DFT (LDA) predicts that W2BSi [P-6m2] (remark: doubtful: it includes the strain energy of another functional's geometry) has a formation energy from the elements of -0.1 eV atom⁻¹. As measured, KTaO3 (Pm-3m) at ambient pressure has a thermal conductivity of 13.4 W/(m K) (300 K, 3-omega). DFT-PBEsol gives perovskite KTO (under 20 GPa) (remark: doubtful) a mean κ_lat (T = 300 K) of 16.62 W/(m·K) and a Tr(κL)/3 at 300 K with zero isotopic mass variance of 16.68 W/(m·K). PW91 predicts that RuIr [P4/mmm] has a N(E) within ~0.2 eV of EF of 0.887 states/eV per atom, a mean carrier speed at the Fermi energy of 6.981 10⁵ m/s, a direction-averaged Drude plasma frequency of 10.05 eV, a basal-plane Drude plasma energy ħω_p of 10.12 eV, an unscreened plasma frequency along c of 9.933 eV and a direction-averaged ρλ of 3.904 10⁻¹⁶ Ω m². DFT-PBEsol gives hexagonal hafnium diboride (under 7.5 GPa) a N(E) within ~0.2 eV of EF of 0.096 states/eV per atom, a direction-averaged Drude plasma frequency of 4.803 eV, a basal-plane Drude plasma energy ħω_p of 4.895 eV, an unscreened plasma frequency along c of 4.614 eV, a direction-averaged ρλ of 21.37 10⁻¹⁶ Ω m² and a ρλ perpendicular to the c-axis of 20.55 10⁻¹⁶ Ω m². DFT-PBEsol predicts that TiHfCAs [P3m1] has a bulk modulus B of 165 GPa. When unstrained GaAs (cubic, F-43m) is measured, the bulk modulus is 75 GPa. DFT-PBEsol gives zinc-blende GaAs [F-43m] (+3% biaxial strain in the (001) plane) a bulk modulus B of 60 GPa. DFT-r2SCAN gives delta′-niobium mononitride [P6_3/mmc] (+2% isotropic strain within the (0001) plane) a ρλ perpendicular to the c-axis of 26.06 10⁻¹⁶ Ω m², an out-of-plane (c-axis) ρλ product of 17.80 10⁻¹⁶ Ω m², a strain energy of 19.30 meV atom⁻¹ and a half-trace of the in-plane stress tensor (compression negative) of 13.99 GPa. As measured, Ag3Sb (phase not stated) has a resistivity of 108 μΩ cm. DFT-r2SCAN predicts that Ag3Sb [P-3m1] (remark: doubtful) has a basal-plane resistivity due to electron-phonon scattering at 300 K of 12.31 μΩ cm.